Simulation summary

C7H14BiNO2S2 [P21] by r2SCAN+rVV10 -> electrons per atom (filled shells, N 2p) 3.2, band centre from the valence band top (filled shells, N 2p) -4.64 eV, electrons per atom (filled shells, H 1s) 0.7, band centre from the valence band top (filled shells, H 1s) -5.39 eV, electrons per atom (filled shells, Bi 6s) 1.9, band centre from the valence band top (filled shells, Bi 6s) -9.40 eV
Y6SbS4 [Cmcm] by r²SCAN -> reflectance (450 nm) 29 %, reflectance (550 nm) 45 %, reflectance (633 nm) 51 %, reflectance (650 nm) 53 %
LaNiRhGaSb [P4/nmm] by r²SCAN (remark: metallic, and in good metals electrons carry most of the heat) -> bulk over shear modulus 2.32, longitudinal sound speed 4.69 km/s, transverse sound speed 2.45 km/s, mean sound speed 2.74 km/s, Debye temperature 305 K, minimum lattice thermal conductivity 0.74 W/(m K)
C2H4O2N2 [P2_1/c] by r2SCAN+rVV10 -> shear modulus 12.6 GPa, Young's modulus 32.1 GPa, Poisson ratio 0.27, density 1.71 g/cm³, hydrostatic bulk modulus 18.9 GPa, universal anisotropy index 5.1
Mn2VGa [Fm-3m] by r²SCAN -> magnetisation 0.93 T, spin polarisation at Fermi level -5 %; vs experiment: saturation moment per atom = 0.47 μB (polycrystal, 5 K, magnetometry)
SrW6S8 [R-3] by r²SCAN -> volume 19.3 Å³/atom
TaMnCoGa [F-43m] by r²SCAN -> bulk modulus 233 GPa
C10H18O7 [P2_1] by r2SCAN+rVV10 -> mean Bader charge (C) 0.56 e, mean Bader charge (H) 0.15 e, mean Bader charge (O) -1.17 e